DFT results

Compound  Symmetry  Case  expt.  Functional  Remark  Result
1T-HfSe2  P-3m1  -1% biaxial strain in the (0001) plane  -  LDA  -  volume 22.8 Å³ per atom
monoclinic SiO2  No. 5  -  SiO2 (P3221): volume 12.57 Å³/atom (diffraction)  r2SCAN  -  volume 17.1 Å³ per atom
orthorhombic HfMoTiN3  No. 44  +3% (001) biaxial strain  -  PBE  -  density of states within about 0.2 eV of the Fermi level 0.461 states/eV per atom; energy relative to the unstrained cell 27.16 meV/atom; mean in-plane stress, positive in tension 13.32 GPa
hexagonal NbMoS2Se2  No. 187  -  -  LDA  -  density of states within about 0.2 eV of the Fermi level 0.485 states/eV per atom
TiMg  P4/mmm  -  -  r2SCAN+rVV10  -  net moment 0.59 μB per atom
tetragonal FePt4Co3  No. 115  -  -  PBEsol  -  lattice constant a 3.741 Å; lattice constant c 7.444 Å; density 16.15 g/cm³; mean distance to the nearest neighbour 2.574 Å; shortest distance from Co to its first shell of neighbours 2.542 Å; longest distance from Co to its first shell of neighbours 2.713 Å
trigonal ordered Cd0.5Zn0.5S0.5Se0.5  No. 156  -  -  LDA  -  volume 22.9 Å³ per atom
monoclinic Pb6SSe3Te2  No. 6  +3% strain along the [001] axis, no transverse cell relaxation  -  PET-OMat-S (machine-learned potential)  -  energy relative to the unstrained cell 3.073 meV/atom; uniaxial stress, positive in tension 0.979 GPa
rhombohedral CsPt2Se3  No. 166  -1% (10-10) biaxial strain  -  PET-OMat-S (machine-learned potential)  -  volume 29.5 Å³ per atom
rhombohedral MoSTe  No. 160  -  -  r2SCAN+D3(BJ)  -  calculated smallest direct gap 1.518 eV
rhombohedral FeNi4S8  No. 166  -  -  PBE  doubtful  density of states within about 0.4 eV of the Fermi level 0.542 states/eV per atom; spin polarisation near the Fermi level -28.25 %; largest spin moment on one atom 2.991 μB
hexagonal TaWCB  No. 187  -  -  PET-OMAD-S (machine-learned potential)  -  lowest optical phonon at the zone centre (negative if imaginary) 153.2 cm⁻¹
cuprite Cu2O  -  -  volume 12.97 Å³/atom (diffraction)  revTPSS  -  volume 13.0 Å³ per atom
trigonal Ta4WCN4  No. 156  -  -  PET-OMat-S (machine-learned potential)  -  bulk modulus 333 GPa
tetragonal ordered Ge0.5Si0.5S2  No. 82  uniaxially strained by +3.6% along [110]  -  HSE06  -  calculated smallest direct gap 3.691 eV
tetragonal HfO2  No. 137  strained +4.5% in shear between [001] and [100]  -  PBEsol  -  energy relative to the unstrained cell 1.974 meV/atom; shear stress 1.233 GPa
triclinic Se5S  No. 1  uniaxially strained by +2% along [001]  -  r2SCAN+D3(BJ)  -  volume 27.0 Å³ per atom
tetragonal Co2NiPtCu4  No. 99  -  -  LDA  doubtful: it includes the strain energy of another functional's geometry  energy of formation 0.10 eV per atom
La2TiO5  Pnma  -1% biaxial strain in the (001) plane  -  PET-MAD-S 1.6 (machine-learned potential)  -  energy relative to the unstrained cell 1.412 meV/atom; mean in-plane stress, positive in tension -1.399 GPa
tetragonal Ag2PdSnO4  No. 119  -  -  AM05  -  density of states within about 0.2 eV of the Fermi level 0.317 states/eV per atom
HfVN2  R-3m  on the lattice of TiVN2  -  r2SCAN  -  calculated band gap 0.00 eV
monoclinic MnFe2CoNi8  No. 12  +2% strain along the [100] axis, no transverse cell relaxation  -  RPBE  -  density of states within about 0.4 eV of the Fermi level 0.831 states/eV per atom; spin polarisation near the Fermi level -45.79 %; largest spin moment on one atom 3.204 μB
cubic InAlO3  No. 221  -  -  r2SCAN  -  density of states within about 0.2 eV of the Fermi level 0.183 states/eV per atom
rhombohedral LiYPCl  No. 160  under biaxial strain of +2.25% in the (0001) plane, other dimensions fixed  -  AM05  -  mean electron mass 0.87 electron masses